Calculated properties

Q: What does Boltzmann equation in r2SCAN give for high-temperature clinoenstatite (MgSiO3) (space group C2/c)?
A: The off-diagonal share of the lattice thermal conductivity at room temperature from r2SCAN Boltzmann transport is 7.44 %, the ratio of maximum to minimum directional lattice thermal conductivity at room temperature from the Boltzmann transport equation with the r2SCAN functional is 1.93, the smallest eigenvalue of the κL tensor at room temperature (r2SCAN-BTE) is 6.26 W m-1 K-1, the mean fractional phonon linewidth ⟨Γ/ω⟩ at room temperature from r²SCAN is 1.5 % and the r2SCAN BTE lattice thermal conductivity at room temperature, averaged over x, y and z is 8.42 W m-1 K-1.
Experiment gives MgSiO3 (enstatite, Pbca) a thermal conductivity of 4.5 W/(m K) (298 K, average of literature measurements, mostly 20-35 C).

Q: What does r2SCAN give for Sc₂AsTe (space group R-3m)?
A: The spin polarization P of the electric current (P < 0 for minority spin) is 0.00 %, the minimum plasma frequency over all directions is 2.58 eV, the free-carrier plasma frequency along the direction where it is highest is 4.18 eV, the ρ0λ is 18.4 10⁻¹⁶ Ω m², the minimum ρλ over the transport axes is 14.7 10⁻¹⁶ Ω m² and the resistivity scaling figure of merit ρ0 × λ (worst axis) is 37.0 10⁻¹⁶ Ω m².

Q: What does HSE06, on the structure from r2SCAN+rVV10 give for In₂Se₅ (space group C2/m)?
A: The ε∞ (HSE06) is 9.16.

Task: estimate the HSE06+D3 result for CdSbS₂Br (space group C2/m).
Answer: net magnetic moment μ 0.0 μ_B/atom

Q: What does Meep, on r2SCAN+D4 give for 1T-HfTe₂ (space group P-3m1)?
A: The 365 nm extinction ratio as a wire-grid polarizer is 11.2 dB and the transmittance of the wire-grid polariser at a wavelength of 365 nm is 76 %.

Q: What does r2SCAN give for a (100)-oriented ZrNbFe₄ surface (space group F-43m)?
A: The surface formation energy is 2.6 J m-2.

Q: What does Boltzmann equation in r2SCAN+U give for MgV₄O₁₀ (space group Amm2) (temperature: 300)?
A: The average frequency-normalised phonon broadening at room temperature from r2SCAN+U Boltzmann transport calculations is 4.50 % and the off-diagonal share of the phonon thermal conductivity at room temperature in an r2SCAN+U BTE calculation is 16.00 %.

Task: estimate the an independent-particle absorption spectrum (r2SCAN, shifted to HSE06's gap) result for LiCu₅I₆ (space group C2).
Answer: calculated offset of the absorption edge above Eg 0.04 eV, birefringence at 589 nm 0.003 and index of refraction at 589 nm 2.30

Task: estimate the HSE06 result for spinel CdGa₂O₄ (space group Fd-3m).
Answer: calculated band gap Eg 3.4 eV
In the lab, CdGa2O4 (Fd-3m) shows a band gap of 3.5 eV (powder, diffuse reflectance).

Task: estimate the HSE06 result for Li₃VCl₆ (space group C2).
Answer: calculated min. direct gap 2.99 eV

Task: estimate the HSE06 result for CuMgInTe₃ (space group Cm).
Answer: cell volume per atom 32 A^3/atom

Task: estimate the r2SCAN+rVV10 result for Nb₃Te₄Se₂ (space group C2/m).
Answer: orientationally averaged coefficient of linear thermal expansion αL at room temperature from fully quasiharmonic r²SCAN calculations 18.7 ppm/K, r²SCAN fraction of the positive part of CTE(300 K) compensated by modes with γi < 0 0.00 % and Young's modulus times the square of the dispersion-corrected r2SCAN mean linear thermal expansion coefficient at room temperature 16.1 J/(m³ K²)

Task: estimate the G₀W₀@r2SCAN result for CaHf(AsO₄)₂ (space group C2/m).
Answer: calculated Eg^dir (G0W0, no excitonic effects) 6.73 eV

Q: What does G₀W₀@r2SCAN give for Heusler Co₂TiSn (start: r²SCAN)?
A: The G_0W_0(r²SCAN) QP spectral weight Z at the Fermi energy is 0.64, the Fermi-level band narrowing in r2SCAN-based single-shot GW is 14 % and the G0W0 occupied bandwidth (r2SCAN starting point) is 7.10 eV.

Task: estimate the r2SCAN with the gap of G₀W₀@r2SCAN, with independent particles result for CoAl3O6 (space group R3) (gap: G0W0, wavelength: 193, period: 100, width: 30, height: 150).
Answer: optical constant n of the film at a wavelength of 193 nm 1.97 and thin-film extinction coefficient (k) at λ = 193 nm 1.05

Task: estimate the r2SCAN result for a (111)-oriented pyrite-type NiAs₂ surface (without spin polarization).
Answer: work function 4.8 eV